Calculated properties

According to PET-OMat-S+D3(BJ) (machine-learned potential), lisitsynite (KBSi2O6) (+1.5% uniaxial strain along [001]) has a V/N of 12.5 A^3/atom. Measurements on unstrained KBSi2O6 (P212121) find a volume of 12.23 Å³/atom (diffraction).
At the DFT (PBEsol) level, monoclinic Sc3Al2N5 [C2/m] (+1.5% biaxial strain in the (100) plane) shows a hole eff. mass (directional harmonic avg.) of 0.432 m₀, an energy relative to the unstrained structure of 6.494 meV per atom and an average in-plane stress (tensile positive) of 6.889 GPa.